First-principles data

ZrTiO4 (Pmma, no. 51), -1.5% isotropic strain within the (001) plane / HSE / calculated minimum vertical band gap: 3.861 eV [experimental value: unstrained ZrTiO4 (alloy, Pbcn): band gap 3.65 eV (diffuse reflectance at room temperature)]
AlF3 (Pm-3m) / r²SCAN / calculated minimum vertical band gap: 9.374 eV [experimental value: AlF3 (R-3c): band gap 11.0 eV (approximate value)]
ScB2N3 (P6_3/mcm, no. 193) / HSE / calculated minimum vertical band gap: 2.409 eV
Mg3P2 (P-3m1, no. 164), +1% biaxial strain in (0001), no Poisson relaxation / GW (G0W0@LDA) / calculated minimum vertical band gap: 2.314 eV [experimental value: unstrained Mg3P2 (Ia-3): band gap 1.6 eV (approximate value)]
SnS2 (I-42d, no. 122) / GGA-PBEsol / calculated minimum vertical band gap: 1.807 eV [experimental value: SnS2 (P-3m1): smallest direct gap 2.88 eV (optical measurement)]
AlGe2TaO6 (Fm-3m, no. 225), pressure: 4 GPa / GGA-PBEsol / calculated minimum vertical band gap: 1.978 eV
InGaAl2N4 (P-42m, no. 111) / GGA-PBE / calculated minimum vertical band gap: 1.943 eV
SnSiO4 (Cmmm, no. 65), -0.5% isotropic strain within the (001) plane / PBE0@PBE / calculated minimum vertical band gap: 4.850 eV
SnPtS4 (C2/m, no. 12) / PBE+D3(BJ) / calculated minimum vertical band gap: 1.255 eV
NaLaSn2O6 (Pmm2) / HSE06@PBE / calculated minimum vertical band gap: 4.136 eV
α-Ga2O3 (R-3c), +2% biaxial strain in the (0001) plane / HSE06@PBE / calculated minimum vertical band gap: 4.070 eV [experimental value: unstrained Ga2O3 (α (corundum), R-3c): smallest direct gap 5.3 eV]
cubic BaF2 (Fm-3m, no. 225) / PBE0@PBE / calculated minimum vertical band gap: 9.524 eV [experimental value: smallest direct gap 11.0 eV (fluorite, single crystal, Γ15-Γ1 interband transition, above exciton peak, reflection spectra)]
C5SnN8 (I-4, no. 82) / HSE06@PBE / calculated minimum vertical band gap: 2.200 eV
Sn2GeSiO8 (I-4) / GGA-PBEsol / calculated minimum vertical band gap: 1.165 eV
Mg2STe (P3m1, no. 156), +1% isotropic strain within the (11-20) plane / GGA-PBE / calculated minimum vertical band gap: 1.393 eV
WMoSe4, 2D form / GGA-PBE / calculated minimum vertical band gap: 1.602 eV
Sc3AlN4 (P2_1/m, no. 11) / GGA-PBEsol / calculated minimum vertical band gap: 0.164 eV
LiH2N (Fddd, no. 70) / HSE06@PBE / calculated minimum vertical band gap: 4.962 eV
AlTiTaO6 (P4_2nm, no. 102) / HSE / calculated minimum vertical band gap: 3.536 eV
SnPtSe4, 2D form / SCAN / calculated minimum vertical band gap: 1.536 eV
Pb2ZrSnO6 (Pmm2, no. 25), +3.6% isotropic strain within the (010) plane / HSE06@PBE / calculated minimum vertical band gap: 3.337 eV
WMoS2Te2 (P3m1, no. 156) / GW (G0W0@PBE) / calculated minimum vertical band gap: 1.713 eV
SnGeTe2 (C2/m, no. 12), +1.5% isotropic strain within the (100) plane / mBJ / calculated minimum vertical band gap: 0.474 eV
Sr2ZrSnO6 (Pmm2, no. 25) / GGA-PBE / calculated minimum vertical band gap: 2.733 eV